First-principles data

| formula | space group | case | experiment | functional | remark | result |
|---|---|---|---|---|---|---|
| PtNi3Si4(001) surface | P21/m | 11.3 Å thick | - | r²SCAN+rVV10 | - | density of states within about 0.2 eV of the Fermi energy 0.305 states/eV per atom |
| BaSrSi(100) surface | Pnma | 16.8 Å thick | - | HISS+SOC | - | calculated E_g^dir 0.534 eV |
| Sc5AlN6(010) surface | Cmmm | 19.8 Å thick | - | vdW-DF3-opt2 | - | CBM depth below vacuum 3.55 eV |
| Pd13Te3 | Fd-3m | Br-for-Te substitution (site 2 of 2), 1/6 substitution | - | DFT-PBEsol | - | energy of substitution 1.74 eV |
| rhombohedral vanadium sesquioxide(11-20) surface | - | 9.5 Å thick | - | hybrid DFT (HSE06) | - | largest local magnetic moment (spin contribution) 1.704 Bohr magnetons |
| CsVSe2(001) surface | C2/c | 8.0 Å thick | - | DFT-PBEsol | - | net magnetic moment μ 0.34 μ_B/atom |
| NbWSSe3 | Pmn21 | 2D sheet, 3-layer | - | r²SCAN+D3(BJ) | - | density of states within about 0.2 eV of the Fermi energy 0.411 states/eV per atom |
| perovskite SrIrO3(001) surface | Pnma | 8.3 Å thick | - | DFT-PBEsol | - | specific surface energy 1.26 J/m2 |
| RaTe | Fm-3m | - | - | DFT (r2SCAN) | - | mean atomic volume 47.9 Å3/atom |
| B11 TiAu | - | - | - | DFT (LDA) | doubtful: it includes the strain energy of another functional's geometry | enthalpy of formation -0.47 eV/atom |
| RhPt2Zn | I4/mmm | - | - | optPBE-vdW | doubtful: it includes the strain energy of another functional's geometry | enthalpy of formation -0.23 eV/atom |
| BaMgPF(100) surface | P4/nmm | 8.6 Å thick | - | DFT (r2SCAN) | - | VBM depth below vacuum 3.78 eV |
| Lu3Te2SeH3 | R32 | - | - | r²SCAN+rVV10 | doubtful: it includes the strain energy of another functional's geometry | enthalpy of formation -1.33 eV/atom |
| ZnAs2 | P21/c | - | volume = 23.29 Å³/atom (diffraction) | hybrid DFT (HSE06) | - | mean atomic volume 23.7 Å3/atom |
| AgGaP2Se6 | P-31c | 2D sheet, 1L | - | r²SCAN+D3(BJ) | - | energy of cleavage 0.30 J/m2 |
| Mg2Y3ScPd6 | I4mm | - | - | DFT (r2SCAN) | - | enthalpy of formation -0.83 eV/atom |
| Ca3Sn | P63/m | neutral Ca interstitial, 24-atom cell, Ca-rich | - | PET-MAD-S 1.6 (machine-learned potential) | - | formation energy E_f 2.89 eV |
| TiSn3S5Se3 | P1 | neutral S vacancy (site 5 of 5), 24-atom cell | - | HSE06+D3(BJ) | - | density of states within about 0.4 eV of the Fermi energy 0.099 states/eV per atom |
| Hf2ZrCo3(110) surface | P4/mmm | 6.6 Å thick | - | hybrid DFT (HSE06) | - | net magnetic moment μ 0.33 μ_B/atom |
| Mg8Ag2In | Imm2 | Cd-for-In substitution, 1/4 substitution | - | HSE12s | - | density of states within about 0.4 eV of the Fermi energy 0.280 states/eV per atom |
| CsClF6 | R-3 | (11-20) surface, 11.8 Å film | - | r²SCAN+SOC | - | VBM depth below vacuum 8.07 eV |
| RhSn2 | - | slab model of the (101) surface, t ≈ 11 Å, outermost Sn atoms replaced with Ge | - | DFT (r2SCAN) | - | density of states within about 0.2 eV of the Fermi energy 0.511 states/eV per atom |
| Ag2CuPS4 | I-4 | - | - | PET-OMAD-S+D3(BJ) (machine-learned potential) | - | min. optical phonon freq. at Γ (imag. as negative) 18.35 cm^-1 |
| Ni3AuIn2 | P-6m2 | neutral In vacancy defect (9-fold site), 36-atom cell, μ_i = μ_i(pure element) | - | hybrid DFT (HSE06) | doubtful: it includes the strain energy of another functional's geometry | formation energy E_f 3.04 eV |
| H2InAsO5 | P-1 | Pb-for-In substitution, 1/4 substitution | - | DFT (r2SCAN) | - | unit-cell parameter a 5.581 Å; unit cell dimension b 5.755 Å; lattice parameter c 6.798 Å; average nearest-neighbor distance at the 6-coordinate dopant site 2.318 Å; relative change in volume per atom 3.175 % |
| Ti3Mo2Al(110) surface | P4/mmm | 9.1 Å thick | - | DFT (r2SCAN) | - | specific surface energy 2.23 J/m2 |
| LaBiPbSnO6 | R3 | - | - | MACE-MPA-0 (machine-learned potential) | - | mean atomic volume 16.5 Å3/atom |
| In7PAs4Sb2 | P1 | neutral As self-interstitial, 28-atom cell, μ_i = μ_i(pure element) | - | AM05 | doubtful: it includes the strain energy of another functional's geometry | formation energy E_f 2.71 eV |
| Ba2V3O9 | P21 | W-for-vanadium substitution (site 2 of 3), 1/6 substitution | - | DFT (r2SCAN) | - | unit-cell parameter a 8.649 Å; unit cell dimension b 5.808 Å; lattice parameter c 9.523 Å; average nearest-neighbor distance at the 4-coordinate dopant site 1.778 Å; relative change in volume per atom 3.104 % |
| Ca3Ag2Zn7 | C2/m | neutral antisite Ca on the Ag sublattice, 36-atom cell, μ_i = μ_i(pure element) | - | DFT-PBEsol | - | formation energy E_f 0.68 eV |
| ZrMoN2 | R-3 | neutral Mo-on-Zr antisite (site 2 of 2), 48-atom cell, from the pure elements | - | DFT-PBEsol | - | formation energy E_f 1.97 eV |
| Sc2ZrAl6 | P6/mmm | Hf substituting for Zr, 1 in 6 | - | optPBE-vdW | - | energy of substitution 0.32 eV |